Simulation summary

## Hf3Ti4N7 (Immm), +1.2% shear strain between [100] and [010]
PET-OMat-S (machine-learned potential) results
energy relative to the unstrained structure: 0.554 meV atom⁻¹
shearing stress: 1.432 GPa

## W₂NbTaSi₈ (Cmm2, #35), Cmm2 configuration, 50% heteroatomic pairs
DFT (PBE) results
theoretical electronic band gap: 0.00 eV

## B20 CoSi (P213)
SevenNet-l3i5 (machine-learned potential) results
remark: without LO-TO splitting
highest-frequency Γ mode without LO–TO splitting: 409 cm⁻¹
experimental value: highest zone-centre phonon = 420 cm⁻¹ (single crystal, infrared reflectivity)

## MoSSe, sheet, uniaxial ΔL/L_0 = -1.5% along the in-plane direction orthogonal to a shortest lattice vector
GFN1-xTB (tight binding) results
hole effective mass (harmonic mean over directions): 1.530 mₑ
energy relative to the unstrained structure: 1.761 meV atom⁻¹
2D uniaxial stress σ (positive in tension): -1.206 N/m

## BaS2 (C2/c), +3% biaxial strain in the (001) plane
HSE06@PBE results
theoretical electronic band gap: 2.73 eV
experimental value: BaS2 (C2/c): band gap = 2.72 eV (nanostructure, diffuse reflectance)

## BiSrBa (Imm2, #44), biaxially strained by -2.4% in the (100) plane
PET-OMat-S (machine-learned potential) results
energy relative to the unstrained structure: 9.061 meV atom⁻¹
mean in-plane normal stress in the tension-positive convention: -1.452 GPa

## Mg3N2O8 (P21/c), +2% uniaxial strain along [001]
DFT (PBE) results
longest Mg–X distance (X = first-shell neighbor): 2.171 angstrom
average lateral strain: -0.415 %

## Mg14ZrSn (Amm2)
DFT (PBE) results
atomic volume: 22.7 Å³/atom

## WTi3S3Se5 (Pm), on the lattice of WMo3S3Se5
vdW-DF results
density of electronic states g(E) within roughly 0.4 eV on either side of the Fermi level: 0.454 states/eV per atom

## GaInCu₂O₄ (C2/m, #12), ε_[001] = +2%, uniaxial
DFT (PBEsol) results
theoretical electronic band gap: 0.44 eV

## kagome FeGe, ferromagnetic configuration
DFT (PBE) results
remark: doubtful: it includes the strain energy of another functional's geometry
E_form: -0.11 eV atom⁻¹

## MgGeN₂ (R3m, #160), biaxially strained by +2% in the (0001) plane
LAK results
atomic volume: 12.5 Å³/atom

## FeLi₂Te₂ (P4̄m2, #115)
DFT-LDA results
remark: not the ground state
density of electronic states g(E) within roughly 0.2 eV on either side of the Fermi level: 0.967 states/eV per atom
spin polarisation of the electronic states near the Fermi level: -97.77 %
largest local magnetic moment (spin contribution): 3.153 Bohr magnetons

## SnSi4Ge5 (I-4)
DFT (PBEsol) results
remark: doubtful
m_e*: 0.26 mₑ

## RuCa₂O₄ (Cmce, #64), biaxially strained by +2% in the (001) plane
DFT (PBEsol) results
net magnetic moment μ: 0.16 Bohr magnetons per atom

## cubic TiBaO₃ (Pm3̄m, #221), initial space group: Pm-3m
AM05 results
remark: doubtful: it includes the strain energy of another functional's geometry
E_form: -3.09 eV atom⁻¹
experimental value: TiBaO3 (α): formation enthalpy = -1651.8 kJ/mol (298 K)

## InSc₄Y₂N₇ (R3m, #160)
DFT (PBE) results
m_e*: 0.32 mₑ

## Nb3RuCN2 (I4mm), at 6 GPa
AM05 results
atomic volume: 11.4 Å³/atom

## MnCl₂ (C2/m, #12), ε_[100] = +2%, uniaxial
HSE06 hybrid DFT results
theoretical electronic band gap: 4.87 eV

## Pb₅C₂Ge₂Sn (R3m, #160)
PET-MAD-S 1.6 (machine-learned potential) results
E_form: 0.87 eV atom⁻¹

## CuAl (P6̄m2, #187), biaxially strained by +1.6% in the (0001) plane
vdW-DF2 results
remark: without LO-TO splitting
highest-frequency Γ mode without LO–TO splitting: 277 cm⁻¹

## Cd₃Mn (P4/mmm, #123)
DFT (PBE) results
theoretical density: 8.198 g cm⁻³
mean nearest-neighbor separation: 2.998 angstrom
unit-cell parameter a: 4.438 angstrom
c-axis length: 4.033 angstrom
mean distance between the cadmium site and the 12 closest atoms: 3.045 angstrom

## GaInBP₃ (Cm, #8)
MACE-MPA-0 (machine-learned potential) results
E_form: -0.06 eV atom⁻¹

## Ag2V3S6Te (P-62m), +1.2% uniaxial strain along [1-100]
MS2 results
density of electronic states g(E) within roughly 0.4 eV on either side of the Fermi level: 0.455 states/eV per atom